DFT results

hcp titanium | RPBE | volume per atom 17.8 Å³ per atom; vs lab value: volume 17.66 Å³/atom (diffraction)
Cu<sub>2</sub>In<sub>2</sub>SSe<sub>3</sub> [C2, monoclinic], (100) plane strained biaxially by +3% | DFT (LDA) | volume per atom 23.0 Å³ per atom
WN (tungsten mononitride) [Fm-3m, cubic] | optB88-vdW | volume per atom 10.4 Å³ per atom; vs lab value: WN (P-6m2): volume 10.23 Å³/atom (diffraction)
MgZnO<sub>2</sub> [P-6m2, hexagonal], uniaxially strained by +0.8% along [0001] | revPBE+D3(BJ) | volume per atom 11.4 Å³ per atom
RuGe [Pm-3m, cubic] | RPBE | volume per atom 14.3 Å³ per atom
Sc<sub>3</sub>Ta<sub>3</sub>Al<sub>2</sub>N<sub>2</sub> [Amm2, orthorhombic], uniaxially strained by +1% along [100] | MACE-MPA-0 (machine-learned potential) | volume per atom 15.9 Å³ per atom
IrPdGe2 [Pmc21] | optB88-vdW | volume per atom 16.5 Å³ per atom
GeSi<sub>3</sub> [Fmm2, orthorhombic], (100) plane strained biaxially by +1% | PET-MAD-S 1.6 (machine-learned potential) | volume per atom 22.3 Å³ per atom